First-principles data

(010)-oriented AlSc5N6 surface (Cmmm, #65), 6.6 Å thick
functional: hybrid DFT (HSE06)
theoretical bandgap energy: 1.62 eV

YScAgZn (F-43m), (110) surface, 7.3 Å film
functional: DFT (PBEsol)
theoretical bandgap energy: 0.00 eV

(110)-oriented KCsSiH6 surface (F-43m, #216), 8.6 Å thick
functional: HISS+SOC
theoretical bandgap energy: 3.53 eV

(11-20)-oriented TlBa2PCl2 surface (P-6m2, #187), 4.4 Å thick
functional: DFT (LDA)
theoretical bandgap energy: 0.45 eV

LaIrZn (Pnma), (010) surface, 8.3 Å film
functional: HSE03
theoretical bandgap energy: 0.00 eV

CuYP, (11-20)-oriented slab, around 8 Å in thickness, indices relative to the ordered structure's axes
functional: hybrid DFT (HSE06)
theoretical bandgap energy: 0.00 eV

CuAgZnSnS4 (I-4)
functional: hybrid DFT (HSE06)
theoretical bandgap energy: 1.26 eV
observed: CuAgZnSnS4 (I-4): band gap = 1.57 eV (film, reflectance)

Li4OBr2 (I4/mmm)
functional: WC
theoretical bandgap energy: 4.44 eV

TaWN (P31m), (10-10) surface, 13.5 Å film
functional: optB88-vdW
theoretical bandgap energy: 0.00 eV

Au4Y2Mg3, (10-10)-oriented slab, ~8 Å thick, indexed on the ordered crystal's axes, outermost Au replaced by Cu
functional: hybrid DFT (HSE06)
theoretical bandgap energy: 0.00 eV

AlAg2Ti, (110)-oriented slab, approximately 8 Å thick
functional: DFT (LDA)
theoretical bandgap energy: 0.00 eV

cobalt monogermanide (CoGe) (R-3m, #166)
functional: hybrid DFT (HSE06)
theoretical bandgap energy: 0.00 eV
observed: CoGe (P213): band gap = 0 eV (metallic, no gap)

Hf4NO (P21/c, #14)
functional: hybrid DFT (HSE06)
theoretical bandgap energy: 0.00 eV

Al2GeS (I-42d), (110) surface, 5.9 Å film
functional: DFT (PBEsol)
theoretical bandgap energy: 0.00 eV

Ac2O2BrCl (P4mm)
functional: hybrid DFT (HSE06)
theoretical bandgap energy: 5.70 eV

(100)-oriented AlInCu2Se4 surface (I-42m, #121), 11.3 Å thick
functional: HSE12
theoretical bandgap energy: 1.52 eV